DFT results

We ran HSE on In2GaS [Cmcm] (biaxial ε∥ = -1%, (010) plane) (remark: doubtful) and found that its strain-induced change in total energy is 1.392 meV per atom.
When PdAu3Ga6 [P3m1] (under 8 GPa pressure) is calculated with r²SCAN, the relative volume change is -6.515 %.
When D8m W5Si3 (under 6 GPa pressure) is calculated with r²SCAN, the relative volume change is -1.988 %.
We ran GGA-PBEsol on Ag2CdSnSe2Te2 [Aem2] and found that its average volume per atom is 30.0 Å^3/atom.
When Rb2KNb3O9 [P3m1] (under 3 GPa pressure) is calculated with revPBE0, the calculated lowest direct band-gap energy E_dir is 4.883 eV and the median optical transition energy is 9.739 eV.
We ran GGA-PBEsol on CaScSb2 [I4/mmm] (remark: without LO-TO splitting) and found that its top zone-centre optical mode is 258 cm^-1.
When Zr4N2O5 [I4cm] (biaxial ε∥ = -2%, (110) plane) is calculated with GGA-PBEsol, the lowest q = 0 optical phonon frequency ν_opt (minus sign if imaginary) is 134.4 cm^-1, the mean clamped-ion dielectric constant is 6.589 and the long-wavelength refractive index n∞ averaged over polarisation directions is 2.567.
When Cu2CdGeTe4 [I-42m] (+1% uniaxial strain along [001]) is calculated with GGA-PBEsol, the strain-induced change in total energy is 0.300 meV per atom and the uniaxial tensile stress (negative in compression) is 0.370 GPa.
When In2Ga3P4Sb [Cm] (-1.2% [010] uniaxial strain) is calculated with HSE, the calculated band gap is 1.41 eV.
In experiments on LuBi (Fm-3m), the band gap is 0 eV (metallic, no gap). We ran HSE on LuBi [Pm-3m] and found that its calculated band gap is 0.00 eV.
We ran PET-OMAD-S (machine-learned potential) on Ge2Sn2S3Se [R-3m] and found that its bulk modulus K is 62 GPa.
We ran LDA on Pd6CuIn2 [C2/m] and found that its near-Fermi-level density of states (DOS, window half-width ≈ 0.2 eV) is 0.395 states/eV per atom.
When MnRuCoGa [R3m] is calculated with GGA-PBEsol (remark: doubtful), the formation energy is -0.19 eV atom⁻¹.
In the lab, TiTe2 (P-3m1) shows a volume of 26.76 Å³/atom (diffraction). We ran r2SCAN+D3(BJ) on TiTe2 [Pa-3] and found that its average volume per atom is 27.1 Å^3/atom.
When AgAu4PdSn2 [Pmm2] is calculated with PET-MAD-S 1.6 (machine-learned potential) (remark: without LO-TO splitting), the top zone-centre optical mode is 153 cm^-1.
When Ni5Co2Ag4 [Cm] is calculated with GGA-PBEsol, the average distance from the Ag site to its 12 nearest neighbors is 2.666 Å.
We ran GGA-PBEsol on Sc3TiSn2N2 [P3m1] (biaxial ε∥ = +1.6%, (0001) plane) and found that its near-Fermi-level density of states (DOS, window half-width ≈ 0.2 eV) is 0.409 states/eV per atom, its strain-induced change in total energy is 7.081 meV per atom and its mean biaxial stress (tension positive) is 4.333 GPa.
We ran GGA-PBEsol on CsMnFeCl6 [P-31c] (remark: not the ground state) and found that its near-Fermi-level density of states (DOS, window half-width ≈ 0.4 eV) is 0.697 states/eV per atom, its electron spin polarization in an energy window around EF is -17.42 %, its largest local spin magnetic moment μ_spin is 4.159 μB and its ΔE vs. P312 order is -0.029 meV per atom.
We ran optB88-vdW on Pt2AgAuGa4 [Pm] (biaxial ε∥ = -1%, (010) plane) and found that its near-Fermi-level density of states (DOS, window half-width ≈ 0.2 eV) is 0.287 states/eV per atom.
Experimentally, unstrained Ti2P2O9 (P-1) has a volume of 14.88 Å³/atom (diffraction). When Ti2P2O9 [P2_1/c] (-1.6% [010] uniaxial strain) is calculated with r²SCAN, the average volume per atom is 14.8 Å^3/atom.
We ran GGA-PBEsol on Au2CdGeS4 [Pmn21] and found that its median optical transition energy is 4.311 eV.
When Cs2MnBr4 [I4/mmm] (constrained to the Cs2MnCl4 lattice) is calculated with r2SCAN+rVV10, the largest local spin magnetic moment μ_spin is 4.523 μB.
We ran MACE-MPA-0 (machine-learned potential) on Cd4S2SeTe [P3m1] (remark: without LO-TO splitting) and found that its top zone-centre optical mode is 261 cm^-1.
When Cs3In3P2 [R-3m] is calculated with mTASK, the near-Fermi-level density of states (DOS, window half-width ≈ 0.2 eV) is 1.101 states/eV per atom.
When Hf4TiAl3 [Fmmm] (biaxial ε∥ = +4.5%, (001) plane) is calculated with r²SCAN, the average volume per atom is 19.8 Å^3/atom.
We ran optB88-vdW on scheelite-type SrWO4 (-3% [110] uniaxial strain) and found that its average volume per atom is 14.8 Å^3/atom.
When ScBiS2 [C2/c] is calculated with LDA, the near-Fermi-level density of states (DOS, window half-width ≈ 0.2 eV) is 0.136 states/eV per atom.
We ran r²SCAN on ZnLuAlTe4 [I-4] and found that its harmonic mean of the directional hole effective masses is 1.611 mₑ.
When FeRh5Ni2 [I4/mmm] is calculated with PBEsol+DMFT, the long-time d-shell moment in the paramagnet (maximum over sites) is 2.455 μB and the max. d-shell μ_inst is 2.772 μB.
We ran PET-MAD-S 1.6 (machine-learned potential) on CaHgGe [P6_3/mmc] and found that its formation energy is -0.50 eV atom⁻¹.
When C2Cl3N [P2_1/c] (under 1.5 GPa pressure) is calculated with HSE06+D3(BJ), the electron band mass is 1.18 mₑ.
We ran HSE on Mg7S2Se2Te3 [R3m] and found that its calculated lowest direct band-gap energy E_dir is 2.354 eV.